Simulation summary

## Hf3SeS5 [R3]
optB88-vdW results
computed minimum direct band gap: 1.554 eV
experimental value: Hf3SeS5 (alloy, P-3m1): band gap = 1.73 eV (300 K, optical absorption edge)

## NiFe2W [I4/mmm, tetragonal]
DFT (r2SCAN) results
remark: without LO-TO splitting
maximum zone-center phonon frequency (no LO-TO splitting): 266 cm⁻¹

## Ta2FeCoPd4 [Cmmm]
hybrid DFT (HSE06) results
V/N: 14.8 A^3/atom

## Ca3BaO4 [Cmmm, orthorhombic]
DFT (r2SCAN) results
V/N: 15.7 A^3/atom

## InGa3Ba [Fmm2, orthorhombic]
DFT (PBEsol) results
lattice constant a: 6.590 Å
lattice parameter b: 6.594 Å
lattice parameter c: 10.93 Å
mass density: 6.452 g/cc
mean distance to the closest neighbouring atom: 2.832 Å
mean nearest-neighbour (NN) distance of gallium for a coordination number of 4: 2.690 Å

## Ga3NSb2 [I-4m2, tetragonal], constrained to the In3NSb2 lattice
DFT (r2SCAN) results
mean distance to the closest neighbouring atom: 2.553 Å
avg. 1NN shell distance (Ga site): 2.553 Å

## Pb2Y [Cmcm, orthorhombic], +1.5% (100) biaxial strain
DFT-LDA results
V/N: 26.6 A^3/atom
experimental value: unstrained Pb2Y (Cmcm): volume = 27.77 Å³/atom (diffraction)

## L21 InCu2Sc, +2% (001) biaxial strain
hybrid DFT (HSE06) results
DOS within ~0.2 eV of EF: 0.288 states/eV per atom
mean Fermi velocity ⟨vF⟩: 7.310 10⁵ m/s
elastic strain energy: 4.915 meV atom⁻¹
average in-plane stress (σxx + σyy)/2 (tensile > 0): 2.272 GPa

## Ga2CuLa [R-3m, rhombohedral]
LAK results
remark: doubtful: it includes the strain energy of another functional's geometry
ΔHf: -0.54 eV atom⁻¹

## Pb2Si3 [C2/m, monoclinic], constrained to the Sn2Si3 lattice
hybrid DFT (HSE06) results
DOS within ~0.2 eV of EF: 0.041 states/eV per atom

## Ca2Cu2SiGe [P-6m2]
SevenNet-0 (machine-learned potential) results
V/N: 20.8 A^3/atom

## HfSSe [P3m1]
HISS results
computed minimum direct band gap: 1.875 eV